Calculated properties

| formula | space group | system | theory | remark | volume per atom [Å3/atom] | experiment |
|---|---|---|---|---|---|---|
| β-O | R-3m | at 0.5 GPa | CHGNet 0.3.0+D3(BJ) (machine-learned potential) | - | 18.6 | - |
| intermetallic Sc2PdAg | Fm-3m | - | r²SCAN-L | - | 19.0 | - |
| As3 Ga7 N1 P3 | R3m | under 3 GPa pressure | DFT-PBEsol | - | 19.2 | - |
| β1-Cu3Al | - | under biaxial strain of -0.75% in the (110) plane | WC | - | 11.9 | - |
| ordered MgSe0.125Te0.875 | Pmm2 | - | DFT-HSE06 | - | 32.7 | - |
| Hg3 Pb3 S2 Te4 | P3m1 | - | PET-MAD-S 1.6 (machine-learned potential) | - | 37.2 | - |
| copper indium gallium oxide Cu2InGaO4 | P-6m2 | - | DFT-HSE06 | - | 12.3 | - |
| CsCl-type IrAl | - | uniaxial strain ∥ [001]: +0.75% | DFT-HSE06 | - | 13.4 | - |
| TiMo5 | Cmmm | - | DFT-PBEsol | - | 15.3 | - |
| Cl8 Ge3 | F-43c | under 4 GPa pressure | rVV10 | - | 24.3 | - |
| intermetallic Sc4RhCo2Zn | R-3m | - | DFT-HSE06 | doubtful: a missing or small moment may come from starting with too little spin, or none | 16.2 | - |
| ZrNbAg12Sb2 | I4/mmm | - | DFT-HSE06 | - | 19.0 | - |
| lanthanum nickel gallium germanide La2NiGa4Ge2 | I4/mmm | - | DFT-PBEsol | - | 19.9 | - |
| C14H14B2N2O12Pt | P-1 | at 4.5 GPa | rVV10 | doubtful: the cell isn't fully relaxed | 8.4 | C14H14B2N2O12Pt (P-1) at ambient pressure: volume 9.90 Å³/atom (173 K, diffraction) |
| CrRu8 | I4/mmm | - | DFT-r2SCAN | - | 13.4 | - |
| intermetallic BaSn | P63/mmc | - | PET-OMat-S (machine-learned potential) | - | 44.5 | BaSn (Cmcm): volume 38.53 Å³/atom (diffraction) |
| gallium telluride Ga2Te5 | Cmc21 | uniaxial strain ∥ [100]: -0.8% | HSE06+D3 | - | 32.4 | - |
| Co3In2 | P-3m1 | - | DFT-r2SCAN | - | 16.0 | - |
| As1 P1 Sb2 Si2 Zn2 | C2 | under biaxial strain of +1.5% in the (001) plane | DFT-HSE06 | - | 24.2 | - |
| CsNa2Sb | Fm-3m | - | DFT (LDA) | - | 30.3 | - |
| intermetallic YPt2Sn | P63/mmc | uniaxial strain ∥ [1-100]: +3% | DFT-r2SCAN | - | 20.4 | - |
| hafnium molybdenum cobalt germanide Hf3MoCo2Ge3 | Amm2 | - | DFT-r2SCAN | - | 15.6 | - |
| lanthanum silver oxide LaAg7O12 | Im-3 | - | DFT-r2SCAN | - | 12.2 | - |
| silver aluminum sulfide AgAlS2 | R-3m | - | DFT-PBEsol | - | 19.3 | AgAlS2 (P3m1): volume 18.14 Å³/atom (diffraction) |